Computed values

1. MgAgAs-type TiPtGe, under biaxial strain of -3% in the (110) plane: PBEsol on HSE06 bands+SOC μp at 300 K (isotropic average) 160.9 cm²/Vs, hole mobility at 300 K averaged over directions in the strained plane 209.6 cm²/Vs, μh (300 K, perpendicular to the strained plane) 63.53 cm²/Vs
2. ScInAl2N4 in R-3m, under biaxial strain of -2.4% in the (0001) plane: PBEsol on HSE06 bands+SOC (remark: doubtful) μp at 300 K (isotropic average) 66.38 cm²/Vs, μh (300 K, perpendicular to the strained plane) 47.16 cm²/Vs
3. ScAlN2 in R-3m: PBEsol on HSE06 bands+SOC (remark: doubtful) μp at 300 K (isotropic average) 367.0 cm²/Vs, mobility of holes parallel to the basal plane at T = 300 K 217.6 cm²/Vs, μh,c (300 K) 665.8 cm²/Vs, hole mobility at 300 K averaged over directions in the strained plane 217.6 cm²/Vs, μh (300 K, perpendicular to the strained plane) 665.8 cm²/Vs
4. SnSiGe2 in P-4m2, under biaxial strain of -0.75% in the (001) plane: PBEsol on HSE06 bands+SOC (remark: doubtful) μp at 300 K (isotropic average) 3673 cm²/Vs, μh (300 K, perpendicular to the strained plane) 3307 cm²/Vs
5. SnSi7 in Cmm2: PBEsol on HSE06 bands+SOC μp at 300 K (isotropic average) 1073 cm²/Vs
6. Sc3AlN4 in R-3m: PBEsol on HSE06 bands+SOC (remark: doubtful) μp at 300 K (isotropic average) 441.2 cm²/Vs, mobility of holes parallel to the basal plane at T = 300 K 317.0 cm²/Vs
7. chalcopyrite ZnSiP2 in I-42d, +1.5% biaxial strain in the (001) plane: PBEsol on HSE06 bands+SOC (remark: doubtful) μp at 300 K (isotropic average) 565.5 cm²/Vs, μh (300 K, perpendicular to the strained plane) 738.8 cm²/Vs [observed: unstrained ZnSiP2 (I-42d): hole mobility 25 cm²/(V s) (295 K)]
8. wurtzite BAs, uniaxial strain ∥ [0001]: -4.5%: PBEsol on HSE06 bands+SOC (remark: doubtful) μp at 300 K (isotropic average) 4289 cm²/Vs, hole mobility along the stress direction at 300 K 2999 cm²/Vs, average hole mobility perpendicular to the stress at 300 K 4934 cm²/Vs